When Sb8SeS11 (Pm) is calculated with PBE+D3(BJ), the atomic volume is 23.7 Å^3/atom.
When hafnium niobium aluminum carbide (HfNbAlC) (P-3m1) is calculated with PET-MAD-S 1.6 (machine-learned potential), the atomic volume is 15.4 Å^3/atom.
We ran PBEsol on tantalum niobium nitride (Ta2NbN3) (Amm2) and found that its atomic volume is 10.7 Å^3/atom.
We ran PBEsol on potassium tantalum niobium oxide (K2TaNbO6) (Fm-3m) and found that its atomic volume is 12.6 Å^3/atom.
We ran PBE on diamond cubic elemental silicon (Fd-3m) and found that its atomic volume is 20.4 Å^3/atom. When it is measured, the volume is 20.02 Å³/atom (diffraction).
We ran PBEsol on Ca6As3Br2Cl (P31m) and found that its atomic volume is 30.2 Å^3/atom.
We ran PBE+D3 on α-cadmium(II) sulfate and found that its atomic volume is 12.5 Å^3/atom. Experimentally, CdSO4 (Pmn21) has a volume of 12.12 Å³/atom (diffraction).
When In3SbPAs (P3m1) is calculated with LDA, the atomic volume is 28.7 Å^3/atom.
We ran SevenNet-l3i5 (machine-learned potential) on GeSiN2O (Cm) and found that its atomic volume is 13.0 Å^3/atom.
When barium germanide (BaGe3) (R-3m) is calculated with r2SCAN, the atomic volume is 25.4 Å^3/atom.
When MgCd4Se5 (I-4m2) is calculated with MACE-MPA-0 (machine-learned potential), the atomic volume is 29.6 Å^3/atom.
When strontium aluminum nitride (Sr3AlN3) (P6_3/m) is calculated with PBEsol, the atomic volume is 18.7 Å^3/atom.